formula; symmetry; system; method; result; experiment
C₆H₁₂N₄O₈Si; P1̄, triclinic; -; rVV10; "length of lattice vector a 6.991 Å; unit-cell edge length b 7.309 Å; unit cell dimension c 12.35 Å; density 1.615 g cm⁻³; average nearest-neighbor distance 1.174 Å"; a = 7.224, b = 7.411, c = 12.281 Å (single crystal, 173 K, single-crystal X-ray diffraction, on the paper's own axes)
SnCdSSe; P2/m, monoclinic; -2.4% biaxial strain in the (001) plane; r2SCAN; "length of lattice vector a 6.838 Å; unit-cell edge length b 3.995 Å; unit cell dimension c 7.219 Å; density 6.087 g cm⁻³; average nearest-neighbor distance 2.817 Å; minimum first-shell distance around Cd 2.777 Å"; -
Cs₂MgH₄ (cesium magnesium hydride); I4/mmm, tetragonal; -; PBEsol; "length of lattice vector a 4.236 Å; unit cell dimension c 14.59 Å; density 3.731 g cm⁻³; average nearest-neighbor distance 2.295 Å"; a = 4.326, c = 14.76 Å (X-ray and neutron powder diffraction at ambient conditions)
TiRuFeGe (titanium ruthenium iron germanide); F4̄3m, cubic; -; r2SCAN; "length of lattice vector a 5.912 Å; density 8.915 g cm⁻³; average nearest-neighbor distance 2.560 Å"; -
intermetallic Pd₆CuAuIn₂; P1̄, triclinic; -1.6% biaxial strain in the (001) plane; r2SCAN; "length of lattice vector a 4.649 Å; unit-cell edge length b 7.515 Å; unit cell dimension c 9.577 Å; density 12.10 g cm⁻³; average nearest-neighbor distance 2.693 Å; minimum first-shell distance around Cu 2.653 Å"; -
Al₂BAs₃; Imm2, orthorhombic; -; PBEsol; "length of lattice vector a 3.757 Å; unit-cell edge length b 11.42 Å; unit cell dimension c 5.468 Å; density 4.099 g cm⁻³; average nearest-neighbor distance 2.215 Å; minimum first-shell distance around As 2.082 Å"; -
ordered In₀.₂₅Ga₀.₃₇₅Al₀.₃₇₅As; P3m1, trigonal; P3m1 order with 20% unlike pairs; HSE06; "length of lattice vector a 4.077 Å; unit cell dimension c 26.89 Å; density 4.799 g cm⁻³; average nearest-neighbor distance 2.481 Å"; -
SnZrO₃ (tin zirconium oxide); Amm2, orthorhombic; -0.5% biaxial strain in the (010) plane; HSE06; "length of lattice vector a 4.044 Å; unit-cell edge length b 5.922 Å; unit cell dimension c 6.005 Å; density 5.957 g cm⁻³; average nearest-neighbor distance 2.041 Å; minimum first-shell distance around O 2.001 Å"; -
coronene (C₂₄H₁₂); -; at 2 GPa; r2SCAN+D3(BJ); "length of lattice vector a 9.622 Å; unit cell dimension c 15.06 Å; density 1.631 g cm⁻³; average nearest-neighbor distance 1.192 Å; minimum first-shell distance around C 1.078 Å; largest C–ligand distance in the first coordination shell 1.417 Å"; C24H12 (P21/c): a = 10.049, c = 16.094 Å (on the paper's own axes)
ordered Cs₀.₅Rb₀.₅KPtTe₂; C2, monoclinic; -; HSE06; "length of lattice vector a 9.123 Å; unit-cell edge length b 10.76 Å; unit cell dimension c 8.033 Å; density 5.622 g cm⁻³; average nearest-neighbor distance 3.041 Å; lattice parameter β (conventional cell) 116.2 degrees"; -
full-Heusler Cu₂MnSn; -; spins parallel; PBEsol; "length of lattice vector a 6.126 Å; density 8.690 g cm⁻³; average nearest-neighbor distance 2.653 Å"; Cu2MnSn (L21, Fm-3m): a = 6.173 Å (298 K)
CuInTe2; I-42d; -; r2SCAN; "length of lattice vector a 6.233 Å; unit cell dimension c 12.48 Å; density 5.938 g cm⁻³; average nearest-neighbor distance 2.645 Å"; a = 6.179, c = 12.36 Å, density 6.1 g/cm³ (chalcopyrite)